Sc4AsTe4 (I4/m) was studied in DFT (r2SCAN), where its enthalpy of formation equals -1.40 eV per atom. Within DFT (r2SCAN), Mn2Ag5Ga (P2/m) is found to have a net magnetization of 0.00 Bohr magnetons per atom. B1 Mn2 Pd1 (#63) was studied in PET-OMat-S (machine-learned potential) (remark: not the ground state), where its average volume per atom equals 11.1 Å³ per atom. Within DFT-PBEsol, Ag2 Pd3 Sb1 (#65) (remark: doubtful: it relaxed to a cell whose proportions differ from the given one's by over 8%; without LO-TO splitting) is found to have a highest Γ-point phonon frequency of 188 cm-1. Within DFT-PBEsol, B1 Li1 N2 Zn1 (#119) is found to have an elastic modulus C13 of 82.85 GPa, an elastic modulus C33 of 231.9 GPa, an elastic modulus C44 of 11.35 GPa, a Poisson's ratio from the Hill-averaged bulk and shear moduli of 0.374, a longitudinal sound velocity vl (polycrystalline) of 6.601 km/s and a transverse sound velocity vt of the polycrystalline aggregate of 2.958 km/s. Within PET-OMAD-S (machine-learned potential), Nb1 S2 (#205) (remark: doubtful: it includes the strain energy of another functional's geometry) is found to have an enthalpy of formation of -0.69 eV per atom. Experiment gives Nb1 S2 (phase not stated) a formation enthalpy of -356 kJ/mol (298.15 K). Within MACE-MPA-0 (machine-learned potential), Cr1 Cs1 Te2 (#160) is found to have an average volume per atom of 33.6 Å³ per atom. Mo1 N1 Ta1 (#129) (+2% axial strain along [001] at fixed cross-section) was studied in DFT-PBEsol, where its D(E) averaged from about 0.2 eV below to about 0.2 eV above EF equals 0.263 states/eV per atom, its total energy per atom referenced to zero strain equals 7.606 meV/atom and its uniaxial normal stress (compression negative) equals 10.11 GPa. C20H20S2 (#2) (at 0.5 GPa) was studied in HSE06+D3 (remark: doubtful), where its hole eff. mass (directional harmonic avg.) equals 3.097 mₑ. Within DFT (LDA), Pb4 S1 Se3 (#123) (remark: doubtful: it includes the strain energy of another functional's geometry) is found to have an enthalpy of formation of -0.53 eV per atom. C1 O2 (#136) (at 4 GPa) was studied in r2SCAN+D4, where its average volume per atom equals 11.2 Å³ per atom. Measurements on C1 O2 (Pa-3) at ambient pressure find a volume of 14.82 Å³/atom (150 K, diffraction). Within DFT (r2SCAN), B2 Ga3 N4 Sb1 (#8) is found to have a D(E) averaged from about 0.2 eV below to about 0.2 eV above EF of 0.098 states/eV per atom. Within DFT-PBEsol, As3 Cs1 O6 Zn1 (#146) (remark: doubtful) is found to have a hole eff. mass (directional harmonic avg.) of 1.294 mₑ. Within DFT (r2SCAN), Ga4 In1 Ir1 La1 (#123) (remark: doubtful: it includes the strain energy of another functional's geometry) is found to have an enthalpy of formation of -0.59 eV per atom. Co1 Fe2 Ni1 Ti1 (#99) (at the lattice parameters of MnFe2CoNi) was studied in HISS, where its calculated energy gap equals 0.00 eV. Within PET-OMat-S (machine-learned potential), Cd1 Pb1 Se4 Sn2 (#65) is found to have a modulus of rigidity (Hill average) of 21.63 GPa, a VRH Young's modulus of 56.67 GPa, a Poisson's ratio from the Hill-averaged bulk and shear moduli of 0.310, a longitudinal sound velocity vl (polycrystalline) of 3.443 km/s, a transverse sound velocity vt of the polycrystalline aggregate of 1.806 km/s and an elastic Debye temperature θD of 199.7 K. Nb2 S2 Se1 Te1 (#6) (at the lattice parameters of Ti2S2SeTe) was studied in hybrid DFT (HSE06), where its calculated energy gap equals 0.00 eV. Within PET-OMat-S+D3(BJ) (machine-learned potential), Al1 Ga1 N4 Y2 (#12) is found to have an enthalpy of formation of -1.21 eV per atom. Within hybrid DFT (HSE06), Nb1 Sb1 Ti2 (#40) is found to have a calculated energy gap of 0.00 eV. Al1 Sc3 (#221) (at the lattice parameters of Sc3Sn) was studied in DFT (LDA), where its elastic modulus C44 equals 48.78 GPa, its Poisson's ratio from the Hill-averaged bulk and shear moduli equals 0.217, its longitudinal sound velocity vl (polycrystalline) equals 5.989 km/s, its transverse sound velocity vt of the polycrystalline aggregate equals 3.602 km/s and its elastic Debye temperature θD equals 429.0 K. Within DFT (LDA), Ga2 Se1 Te1 (#164) is found to have an average volume per atom of 26.2 Å³ per atom. Within GFN1-xTB (tight binding), Pt1 W8 (#139) (at 12 GPa) is found to have an average volume per atom of 16.5 Å³ per atom. Al2 O6 W1 (#162) was studied in DFT-PBEsol, where its enthalpy of formation equals -2.70 eV per atom. UNi4In (F-43m) (+1% uniaxial strain along [110]) was studied in DFT-PBEsol, where its average volume per atom equals 13.9 Å³ per atom.